Simulation summary

[SOGGA] FeSeO (P21/c, No. 14), pressure: 5 GPa: volume = 11.2 Å³/atom
[rev-vdW-DF2] Pt2SnS2Se4 (P3m1, No. 156), -0.75% uniaxial strain parallel to [0001]: volume = 21.5 Å³/atom
[PBEsol] WZn6 intermetallic (Fm-3m, No. 225): volume = 15.6 Å³/atom
[LDA] VNO2F6 (Cmmm, No. 65) (remark: doubtful: it relaxed to a cell whose proportions differ from the given one's by over 8%): volume = 10.4 Å³/atom
[PBEsol] NbCoCu4 (F-43m): volume = 12.1 Å³/atom
[r2SCAN+D3(BJ)] C3H9BrSn (P21/m): volume = 12.2 Å³/atom
[r²SCAN] VAu5As (P4/mmm) (remark: not the ground state): volume = 18.5 Å³/atom
[LDA] Xe (P63/mmc, No. 194), -3.6% biaxial strain parallel to (0001): volume = 46.6 Å³/atom
[LDA] Mo4IrRhNi2 intermetallic (P4/mmm, No. 123): volume = 13.4 Å³/atom
[SevenNet-l3i5 (machine-learned potential)] Sr4Ni3PdIn4 intermetallic (Pm, No. 6), +2% biaxial strain parallel to (010): volume = 24.7 Å³/atom
[PBEsol] Sr4ZnCd intermetallic (P4/nmm, No. 129): volume = 36.7 Å³/atom
[r²SCAN] SnTe (Pm-3m), at 8 GPa: volume = 25.6 Å³/atom; vs experiment: SnTe (Fm-3m) at ambient pressure: volume 31.11 Å³/atom (diffraction)
[rVV10] C4H4N8 (P21/c), at 1.5 GPa: volume = 9.4 Å³/atom; vs experiment: C4H4N8 (P21/c) at ambient pressure: volume 10.39 Å³/atom (93 K, diffraction)
[MS-PBEl] cesium tantalum bromide (Cs2TaBr6) (P-3m1, No. 164): volume = 41.8 Å³/atom
[PBEsol] Nb2WSi3C6 (P3m1): volume = 11.9 Å³/atom
[PBEsol] calcium manganese oxide (CaMn2O5) (Pmmn, No. 59) (remark: not the ground state): volume = 10.5 Å³/atom
[r²SCAN] Al2CoSn (P63/mmc): volume = 15.8 Å³/atom
[PBEsol] zirconium cobalt silicide (Zr2CoSi2) (C2/m, No. 12), +0.75% uniaxial strain parallel to [001]: volume = 15.7 Å³/atom
[PBEsol] AgTeS2 (Pmn21, No. 31), pressure: 2 GPa: volume = 21.8 Å³/atom
[SOGGA] ZnHg5S2Te4 (P3m1, No. 156), +1% uniaxial strain parallel to [1-100]: volume = 30.0 Å³/atom
[AM05] A15 Cr3Ge, +0.5% uniaxial strain parallel to [111]: volume = 11.6 Å³/atom
[HSE06] Zn2Si2PSb2As (C2, No. 5), +3% biaxial strain parallel to (001): volume = 24.7 Å³/atom
[r²SCAN] beryllium silver tin selenide (BeAg2SnSe4) (I-42m, No. 121), +1% biaxial strain parallel to (001): volume = 24.7 Å³/atom
[SevenNet-0 (machine-learned potential)] HgAg3KC6N6 (P312, No. 149): volume = 21.8 Å³/atom
[PET-OMat-S (machine-learned potential)] Co5Pd3 intermetallic (R3m, No. 160), pressure: 10 GPa: volume = 12.1 Å³/atom
[r2SCAN+D3(BJ)] C14H10N4 (P-1, No. 2): volume = 9.4 Å³/atom; vs experiment: volume 9.92 Å³/atom (296 K, diffraction)
[MACE-MPA-0 (machine-learned potential)] AlGaP2Te4Se4 (P1), +0.5% uniaxial strain along [100]: volume = 31.5 Å³/atom
[r2SCAN+SOC] Ta3Ru3Ga2 (R3m): volume = 15.2 Å³/atom
[r²SCAN] Sr2Ta2O7 (Cmc21): volume = 14.1 Å³/atom; vs experiment: volume 13.84 Å³/atom (diffraction)
[PBEsol] Sn3NbS5Se3 (Cm, No. 8), pressure: 2 GPa: volume = 22.8 Å³/atom
[r²SCAN] Au5Zn3 intermetallic (P4/mmm, No. 123): volume = 16.1 Å³/atom
[optB88-vdW] ScSiO (R-3m, No. 166): volume = 14.9 Å³/atom